DFT results

We ran PBE on hexagonal WO$_{3}$ [No. 191] (at 20 GPa) and found that its lattice parameter a is 7.194 Å, its c lattice constant is 3.737 Å, its calculated density is 6.895 g cm⁻³, its average nearest-neighbor distance ⟨d$_{NN}$⟩ is 1.871 Å, its distance from tungsten to the closest atom in its first coordination shell is 1.869 Å and its distance from W to its farthest first-shell neighbor is 1.873 Å. As measured, WO3 (P21/c) at ambient pressure has a density of 7.16 g/cm³ (specific gravity). As measured, WO3 (P6/mmm) at ambient pressure has a = 7.298, c = 3.899 Å (diffraction).

We ran Tersoff (force field) on trigonal Ge$_{5}$Si [No. 156] (+2% biaxial strain in the (0001) plane) and found that its minimum optical phonon frequency ω$_{min}$ at the Γ point (imaginary modes negative) is 90.28 cm-1.

We ran PET-OMAD-S (machine-learned potential) on orthorhombic ordered ZnS$_{0.2}$Se$_{0.6}$Te$_{0.2}$ [No. 44] (+0.8% biaxial strain in the (001) plane) and found that its E$_{strain}$ is 0.676 meV atom⁻¹ and its mean in-plane stress σ$_{∥}$ (positive = tensile) is 0.586 GPa.

We ran PBE on Ti2HfO5 [Cm] and found that its near-Fermi-level density of states (DOS, window half-width ≈ 0.4 eV) is 0.344 states/eV per atom.